Simulation summary

AlGa3SnAs2Se (space group Cm, no. 8) by PET-MAD-S 1.6 (machine-learned potential) → volume 24.8 Å³/atom
Al4PN2Sb (space group P-4m2, no. 115) by HSE → volume 16.0 Å³/atom
SrLiZn (space group P4/nmm, no. 129) by PET-OMat-S (machine-learned potential) → volume 27.7 Å³/atom
InAl2NP2 (space group I-4m2, no. 119), uniaxially strained by -3% along [001] by GGA-PBEsol → volume 17.4 Å³/atom
GaAl3P2Sb2 (space group Cm) by HSE → volume 24.5 Å³/atom
CaBi2SnO6 (space group R3), at 6 GPa by PET-OMat-S+D3(BJ) (machine-learned potential) → volume 14.0 Å³/atom
Ta2Ti2CN (space group P3m1, no. 156) by GGA-PBEsol → volume 12.9 Å³/atom
Sr2Cr3As2O2 (space group I-4m2), at 12 GPa by HISS → volume 15.1 Å³/atom
Ti2AlC (space group R3m) by OFR2 → volume 13.7 Å³/atom
bct Si (space group I4/mmm) by SCC-DFTB (tight binding) → volume 21.6 Å³/atom; vs experiment: Si (Fd-3m): volume 20.02 Å³/atom (300 K, diffraction)
KTbS2 (space group R-3m, no. 166) by r²SCAN → volume 26.1 Å³/atom; vs experiment: volume 25.94 Å³/atom (295 K, diffraction)
ordered In0.5Al0.5N (space group P-4m2, no. 115), at p = 6 GPa by PET-MAD-S 1.6 (machine-learned potential) → volume 12.4 Å³/atom
Ti3Ir2NiAl3 (space group P-62m, no. 189) by HSE → volume 14.6 Å³/atom
NbMn4Pb (space group F-43m, no. 216) by MACE-MPA-0 (machine-learned potential) → volume 13.9 Å³/atom
rutile-type iridium(IV) oxide, uniaxially strained by -2% along [110] by GGA-PBEsol → volume 10.4 Å³/atom; vs experiment: unstrained IrO2 (P42/mnm): volume 10.68 Å³/atom (diffraction)
CsIrS2 (space group R3m, no. 160) by PET-OMAD-S (machine-learned potential) → volume 21.8 Å³/atom
AgSbF6 (silver(I) hexafluoroantimonate) (space group R-3, no. 148), at p = 12 GPa by DFT-LDA → volume 11.4 Å³/atom; vs experiment: AgSbF6 (Ia-3) at ambient pressure: volume 14.70 Å³/atom (diffraction)
In2SeBr3Cl (space group Fmm2, no. 42) by MACE-MPA-0 (machine-learned potential) → volume 35.7 Å³/atom
AuSn2 (space group Pnnm) by rev-vdW-DF2 → volume 25.7 Å³/atom; vs experiment: AuSn2 (Pbca): volume 23.88 Å³/atom (diffraction)
Cs2Na2HgAs2 (space group R-3m) by PET-MAD-S 1.6 (machine-learned potential) → volume 38.4 Å³/atom
Ag2CdSe4 (space group I4_1/a, no. 88) by GGA-PBEsol → volume 22.2 Å³/atom
BaSr2ZrAl2O9 (space group P-3m1, no. 164), biaxially strained by +1% in the (0001) plane by GGA-PBEsol → volume 12.3 Å³/atom
Ge2BiSbSe5 (space group Cm, no. 8) by r²SCAN → volume 27.6 Å³/atom
Ni3Cu2 (space group R-3m), at 8 GPa by HISS (remark: doubtful) → volume 11.2 Å³/atom